DFT results

CdMoTeO6 in P-421m; rVV10; volume: 14.5 Å3/atom; vs lab value: volume = 14.05 Å³/atom (diffraction)
ilmenite-type nickel titanate; MS2; volume: 10.0 Å3/atom; vs lab value: volume = 10.11 Å³/atom (diffraction)
δ-cesium lead iodide in Pnma; LDA; volume: 41.0 Å3/atom; vs lab value: volume = 44.39 Å³/atom (293 K, diffraction)
SmPd2Al3 in P6/mmm; MS2; volume: 17.6 Å3/atom; vs lab value: volume = 17.76 Å³/atom (diffraction)
cubic Laves phase LaRh2; r2SCAN+D4; volume: 18.5 Å3/atom; vs lab value: volume = 18.49 Å³/atom (diffraction)
magnesium metasilicate ilmenite; LAK; volume: 8.8 Å3/atom; vs lab value: volume = 8.75 Å³/atom (diffraction)
Nd2Te3 (neodymium(III) telluride) in Pnma; r2SCAN0; volume: 32.9 Å3/atom; vs lab value: volume = 31.72 Å³/atom (153 K, diffraction)
antifluorite sodium sulfide; MACE-MPA-0 (a learned potential that was trained on PBE), at its own relaxed structure and not DFT's; volume: 23.7 Å3/atom; vs lab value: volume = 23.39 Å³/atom (diffraction)